Simulation summary

TaNb3C4 (Pm-3m) was studied in r2SCAN+rVV10, where its bulk modulus B equals 324 GPa.
Ba4LuAu7F32 (P1) was studied in r²SCAN, where its bulk modulus B equals 23 GPa.
Within r²SCAN, AgS₃SrY (No. 12) is found to have a bulk modulus B of 64 GPa.
Within r²SCAN, AlAsMg₂N₄ (No. 1) is found to have a bulk modulus B of 158 GPa.
TeTi₂ (No. 62) was studied in GGA-PBEsol, where its bulk modulus B equals 118 GPa.
Within r2SCAN+rVV10, In3AlP4 (P-43m) is found to have a bulk modulus B of 76 GPa.
Within r2SCAN+rVV10, Ba₂Ga₃Ge (No. 25) is found to have a bulk modulus B of 47 GPa.
Ca₂₄Co₅O₃₆Ti (No. 147) was studied in r2SCAN+U, where its bulk modulus B equals 124 GPa.
K2ZnSe2 (Ibam) was studied in r2SCAN+rVV10, where its bulk modulus B equals 27 GPa.
Mg4MnTe4Se (I-4) was studied in r2SCAN+rVV10, where its bulk modulus B equals 42 GPa.
Cr₂Li₄O₁₆Ti₃V₃ (No. 8) was studied in r2SCAN+U, where its bulk modulus B equals 157 GPa.
Within r2SCAN+rVV10, Ca₂GaNSn (No. 11) is found to have a bulk modulus B of 55 GPa.
Within r2SCAN+rVV10, As₂I₃La₄ (No. 164) is found to have a bulk modulus B of 32 GPa.
GeLuRh (No. 62) was studied in r²SCAN, where its bulk modulus B equals 138 GPa.
Al₃Ge₃Y (No. 148) was studied in r2SCAN+rVV10, where its bulk modulus B equals 68 GPa.
Within r²SCAN, NiO₃PScSr₂ (No. 129) is found to have a bulk modulus B of 103 GPa.
Within r2SCAN+rVV10, Ba₅Nb₂O₁₁ (No. 15) is found to have a bulk modulus B of 88 GPa.
Within r²SCAN, MgSb2(PO4)2(OH)2 (P1) is found to have a bulk modulus B of 34 GPa.
Within r²SCAN, N₆Ra₅Si₂ (No. 19) is found to have a bulk modulus B of 61 GPa.
Zr6CoSb2 (P-62m) was studied in r²SCAN, where its bulk modulus B equals 122 GPa.
Within r2SCAN+rVV10, BaEr₂Te₄ (No. 62) is found to have a bulk modulus B of 46 GPa.
Ag₃STe (No. 2) was studied in r²SCAN, where its bulk modulus B equals 30 GPa.
Within r2SCAN+rVV10, Ca₄MgO₅ (No. 79) is found to have a bulk modulus B of 120 GPa.
S₂Sc₄Te (No. 63) was studied in r2SCAN+rVV10, where its bulk modulus B equals 91 GPa.
Within r2SCAN+U+rVV10, hübnerite (manganese tungsten oxide) is found to have a bulk modulus B of 145 GPa. Experiment gives it a bulk modulus of 131 GPa (single crystal, high-pressure single-crystal diffraction of Macavei and Schulz).
Within r2SCAN+rVV10, InSe₃Y (No. 36) is found to have a bulk modulus B of 32 GPa.
AgAs₇In₂₄Se₄₈ (No. 1) was studied in r2SCAN+rVV10, where its bulk modulus B equals 27 GPa.
Within r2SCAN+rVV10, CsHgTe₃Y (No. 63) is found to have a bulk modulus B of 22 GPa.
Cu₂MgSnTe₄ (No. 82) was studied in r²SCAN, where its bulk modulus B equals 47 GPa.
Within r2SCAN+rVV10, Ca₃Se₄Sn (No. 221) is found to have a bulk modulus B of 55 GPa.
Within r2SCAN+rVV10, BIr₆Pa₂ (No. 225) is found to have a bulk modulus B of 280 GPa.
Ti5Co (Cmcm) was studied in r²SCAN, where its bulk modulus B equals 131 GPa.